Calculated properties

formula & space group & system & theory & remark & result & expt. \\
\hline
Ni8SnGe & C2/m & on the lattice of Pd8SnGe & DFT (r2SCAN) & - & mean distance to the nearest neighbour 2.515 Å; mean distance from the Ni site to its 11 nearest neighbours 2.768 Å & - \\
HgCa2P2 & I4/mmm, No. 139 & on the lattice of Sr2HgP2 & hybrid DFT (HSE06) & - & mean distance to the nearest neighbour 2.593 Å; mean distance from the Ca site to its 5 nearest neighbours 3.088 Å & - \\
BaSrSbF & P4/nmm & on the lattice of BaSrBiF & DFT (r2SCAN) & - & mean distance to the nearest neighbour 3.022 Å; mean distance from the Sb site to its 4 nearest neighbours 3.290 Å & - \\
auric oxide (Au2O3) & Fdd2, No. 43 & - & DFT (r2SCAN) & doubtful: two programs disagree under PBEsol & mean distance to the nearest neighbour 1.984 Å; lattice constant a 10.56 Å; lattice constant b 12.89 Å; mean distance from the Au site to its 4 nearest neighbours 2.023 Å & a = 10.52, b = 12.827, c = 3.838 Å (diffraction, on the paper's own axes) \\
strontium aluminate (SrAl2O4) & Pnma, No. 62 & on the lattice of CaAl2O4 & DFT (r2SCAN) & - & mean distance to the nearest neighbour 1.960 Å; mean distance from the Sr site to its 8 nearest neighbours 2.430 Å & - \\
Pb4CdS2Se3 & Imm2, No. 44 & on the lattice of CdHg4S2Se3 & DFT (r2SCAN) & - & mean distance to the nearest neighbour 2.596 Å; mean distance from the Pb site to its 4 nearest neighbours 2.672 Å & - \\
Cu2Sc2Sr3O5S2 & I4/mmm, No. 139 & on the lattice of Sr3Sc2Cu2O5Se2 & hybrid DFT (HSE06) & - & mean distance to the nearest neighbour 2.297 Å; mean distance from the S site to its 4 nearest neighbours 2.472 Å & - \\
NaGaTe2 & P-3m1 & on the lattice of NaInTe2 & DFT (r2SCAN) & - & mean distance to the nearest neighbour 3.032 Å; mean distance from the Ga site to its 6 nearest neighbours 2.930 Å & - \\
Sn7C & Pm, No. 6 & +5.4% shear strain between [001] and [010] & DFT (r2SCAN) & - & mean distance to the nearest neighbour 2.522 Å; shortest distance from C to its first shell of neighbours 2.222 Å; longest distance from C to its first shell of neighbours 2.477 Å & - \\
InZnCuBa & R3m, No. 160 & on the lattice of BaPtZnIn & DFT (r2SCAN) & - & mean distance to the nearest neighbour 2.858 Å; mean distance from the Cu site to its 6 nearest neighbours 2.683 Å & - \\
CdHg4S3Te2 & R3m & on the lattice of MgHg4S3Te2 & DFT (r2SCAN) & - & mean distance to the nearest neighbour 2.629 Å; mean distance from the Cd site to its 4 nearest neighbours 2.775 Å & - \\
α-titanium & - & +2% uniaxial strain along [0001], other dimensions held & DFT (PBEsol) & - & mean distance to the nearest neighbour 2.877 Å; shortest distance from Ti to its first shell of neighbours 2.877 Å; longest distance from Ti to its first shell of neighbours 2.902 Å & - \\
GaZn2CuBa & Imm2, No. 44 & on the lattice of BaAgZn2Ga & DFT (r2SCAN) & - & mean distance to the nearest neighbour 2.762 Å; mean distance from the Cu site to its 4 nearest neighbours 2.620 Å & - \\
GeSn & Pmma, No. 51 & on the lattice of SiSn & DFT (r2SCAN) & - & mean distance to the nearest neighbour 2.537 Å; mean distance from the Ge site to its 4 nearest neighbours 2.537 Å & - \\
Hg2Cd3Se5 & I-4m2, No. 119 & +2% uniaxial strain along [100], other dimensions held & DFT (r2SCAN) & - & mean distance to the nearest neighbour 2.678 Å; shortest distance from Hg to its first shell of neighbours 2.690 Å; longest distance from Hg to its first shell of neighbours 2.698 Å & - \\
TiO2(B) & C2/m & +0.75% shear strain between [001] and [010] & DFT (r2SCAN) & - & mean distance to the nearest neighbour 1.850 Å; shortest distance from Ti to its first shell of neighbours 1.764 Å; longest distance from Ti to its first shell of neighbours 2.132 Å & - \\
In3BiS2Te4 & R3m, No. 160 & on the lattice of BiSc3S2Te4 & r²SCAN+D3(BJ) & - & mean distance to the nearest neighbour 2.812 Å; mean distance from the In site to its first shell of neighbours 2.880 Å & - \\
thortveitite-type scandium pyrogermanate & - & +3% biaxial strain in the (100) plane, other dimensions held & DFT (r2SCAN) & - & mean distance to the nearest neighbour 1.830 Å; shortest distance from Sc to its first shell of neighbours 2.115 Å; longest distance from Sc to its first shell of neighbours 2.217 Å & - \\
AlInCdTe4 & I-4, No. 82 & on the lattice of ZnInAlTe4 & DFT (r2SCAN) & - & mean distance to the nearest neighbour 2.670 Å; mean distance from the Cd site to its 4 nearest neighbours 2.804 Å & - \\
full-Heusler Fe2TiGe & - & on the lattice of TiFe2Si & DFT (r2SCAN) & - & mean distance to the nearest neighbour 2.444 Å; mean distance from the Ge site to its 8 nearest neighbours 2.444 Å & - \\
silicon diselenide (SiSe2) & P-3m1, No. 164 & on the lattice of SiS2 & r²SCAN+D3(BJ) & - & mean distance to the nearest neighbour 2.380 Å; mean distance from the Se site to its 3 nearest neighbours 2.380 Å & - \\
C49 zirconium disilicide & - & +3% uniaxial strain along [100], other dimensions held & DFT (r2SCAN) & - & mean distance to the nearest neighbour 2.600 Å; shortest distance from Si to its first shell of neighbours 2.402 Å; longest distance from Si to its first shell of neighbours 3.021 Å & - \\
NbMo4Pt2Al & P-4m2 & on the lattice of NbMo4Pt2Cu & DFT (r2SCAN) & - & mean distance to the nearest neighbour 2.530 Å; mean distance from the Al site to its 14 nearest neighbours 2.876 Å & - \\
Al5Ru3 & Amm2, No. 38 & on the lattice of Ag3Al5 & DFT (r2SCAN) & - & mean distance to the nearest neighbour 2.611 Å; mean distance from the Ru site to its 12 nearest neighbours 2.830 Å & - \\
Pt2Nb & Immm, No. 71 & +1.6% biaxial strain in the (001) plane, other dimensions held & DFT (r2SCAN) & - & mean distance to the nearest neighbour 2.817 Å; shortest distance from Nb to its first shell of neighbours 2.841 Å; longest distance from Nb to its first shell of neighbours 2.856 Å & - \\
Co2YP2 & I4/mmm, No. 139 & -2.4% biaxial strain in the (100) plane, other dimensions held & DFT (r2SCAN) & - & mean distance to the nearest neighbour 2.333 Å; shortest distance from Co to its first shell of neighbours 2.186 Å; longest distance from Co to its first shell of neighbours 2.215 Å & - \\
B2 cobalt monosilicide & - & +2.25% shear strain between [001] and [110] & DFT (r2SCAN) & - & mean distance to the nearest neighbour 2.367 Å; shortest distance from Co to its first shell of neighbours 2.367 Å; longest distance from Co to its first shell of neighbours 2.418 Å & - \\
RuNb2 & P-3m1, No. 164 & on the lattice of Hf2Ru & DFT (r2SCAN) & - & mean distance to the nearest neighbour 2.806 Å; mean distance from the Nb site to its 14 nearest neighbours 3.066 Å & - \\
Zn2CdS2Se & I-4m2, No. 119 & on the lattice of MgZn2S2Se & DFT (r2SCAN) & - & mean distance to the nearest neighbour 2.371 Å; mean distance from the Cd site to its 4 nearest neighbours 2.502 Å & - \\
Au8SeF6 & R-3, No. 148 & on the lattice of Au8SF6 & DFT (r2SCAN) & doubtful: two programs disagree under PBEsol & mean distance to the nearest neighbour 2.177 Å; mean distance from the Se site to its 6 nearest neighbours 2.446 Å & - \\
Zn2MgTe3 & P3m1, No. 156 & on the lattice of MgCd2Te3 & DFT (r2SCAN) & - & mean distance to the nearest neighbour 2.782 Å; mean distance from the Zn site to its 4 nearest neighbours 2.797 Å & - \\
CsCl-type CoTi & - & +2.25% shear strain between [001] and [110] & DFT (r2SCAN) & - & mean distance to the nearest neighbour 2.559 Å; shortest distance from Co to its first shell of neighbours 2.559 Å; longest distance from Co to its first shell of neighbours 2.614 Å & - \\